DFT results

Experiment gives unstrained SrTiO3 (cubic perovskite, Pm-3m) a band gap of 3.2 eV. DFT-HSE06 gives cubic strontium titanate (-3% (111) biaxial strain) a calculated electronic band gap of 3.29 eV.
DFT (LDA) gives CdPbS2 (P-4m2) (on the lattice of CdHgS2) (remark: doubtful) a calculated electronic band gap of 0.43 eV.
PBEsol0 predicts that Sc3GaO6 (R3) (+3% biaxial strain in the (11-20) plane, other dimensions held) has a calculated electronic band gap of 6.50 eV.
In the lab, unstrained La4Sb3 (anti-Th3P4 type, I-43d) shows a band gap of 0 eV (a metal, no gap). PW91 predicts that La4Sb3 (#220) (-0.8% uniaxial deformation along [111]) has a calculated electronic band gap of 0.00 eV.
GW (G₀W₀@PBE) gives calcium cyanamide (CaCN2) (#166) a calculated electronic band gap of 5.41 eV.
DFT (LDA) gives PtPd2NiSi4 (Pm) (+1.5% biaxial strain in the (001) plane) a calculated electronic band gap of 0.00 eV.
HSEsol predicts that KLaHfPbO6 (#216) has a calculated electronic band gap of 4.34 eV.
DFT-PBE predicts that IrPtGeSi (Pm) (-1.5% biaxial strain in the (001) plane) has a calculated electronic band gap of 0.00 eV.
DFT-r2SCAN gives Ge6SeTe5 (#8) (biaxially strained by +2% in the (001) plane, cell otherwise fixed) a calculated electronic band gap of 0.55 eV.
DFT-PBE gives scheelite zirconium germanate a calculated electronic band gap of 3.88 eV.
DFT-PBEsol gives ordered Cd0.5Zn0.5Te (#156) a calculated electronic band gap of 0.62 eV.
DFT-r2SCAN gives perovskite lutetium chromite (pressurized to 9 GPa) (remark: not the ground state) a calculated electronic band gap of 2.32 eV.
Measurements on BP (F-43m) find a band gap of 2.0 eV (adamantine, 300 K). GW (G₀W₀@PBE) gives c-boron phosphide a calculated electronic band gap of 1.94 eV.
DFT-PBEsol gives HfSn3O8 (#10) a calculated electronic band gap of 1.29 eV.
HSE06@PBE predicts that ordered In0.75Ga0.25S (#156) has a calculated electronic band gap of 1.51 eV.
HSE06@PBE gives MgCdZn4O6 (#8) (-2.4% uniaxial deformation along [010]) a calculated electronic band gap of 2.30 eV.
WC gives PbGe (#216) (using the SnGe cell parameters) a calculated electronic band gap of 0.00 eV.
r2SCAN+D3(BJ) gives Mo2VReS8 (#25) (+2.4% (010) biaxial strain) a calculated electronic band gap of 0.00 eV.
DFT-PBEsol gives Zn5Se4Te (Imm2) a calculated electronic band gap of 0.88 eV.
In experiments on TiO2 (Pbcn), the optical gap is 3.18 eV (nanostructure, roughly, taken as an indirect gap, at an unstated temperature, by EELS and diffuse reflectance, on a nanocrystalline powder). GFN1-xTB (tight binding) gives titanium dioxide-II a calculated electronic band gap of 2.04 eV.
DFT-r2SCAN gives Ti8N5 (#115) (-1.5% (100) biaxial strain) a calculated electronic band gap of 0.00 eV.
PBE+U gives MnFeO3 (#161) (pressurized to 3 GPa) a calculated electronic band gap of 0.00 eV.
DFT-HSE06 gives BiSbTe3 (#5) a calculated electronic band gap of 0.68 eV.
DFT-PBE gives Cd2SSe (P-4m2) (+2% uniaxial strain along [100]) a calculated electronic band gap of 0.68 eV.
When Ba2BiTaO6 (R-3) is measured, the band gap is 3.2 eV (film, 40 nm, optical absorption). DFT-PBEsol predicts that cubic Ba2BiTaO6 has a calculated electronic band gap of 2.53 eV.
PW91 predicts that VWCN (#160) (uniaxial ε_[0001] = +2%, ε_⊥ = 0) has a calculated electronic band gap of 0.00 eV.
In experiments on AlPO4 (phase not stated), the optical gap is 8.1 eV. PBE+D3(BJ) predicts that aluminum phosphate tridymite (#186) has a calculated electronic band gap of 5.36 eV.
GW (G₀W₀@PBE) gives ordered Hf0.5Ti0.5SSe (#5) (using the HfSnS2Se2 cell parameters) a calculated electronic band gap of 2.73 eV.
DFT-PBEsol gives ordered NiSi0.75Ge0.25 (#6) (-1.5% (010) biaxial strain) a calculated electronic band gap of 0.00 eV.
DFT (LDA) predicts that alpha-BeCl2 (Ibam) has a calculated electronic band gap of 5.97 eV.
DFT-PBEsol gives Ru3WO8 (R-3) (+0.8% biaxial strain in the (0001) plane) a calculated electronic band gap of 0.00 eV.
DFT-PBE predicts that FeMnSSe (#160) (using the MgMnSSe cell parameters) has a calculated electronic band gap of 0.00 eV.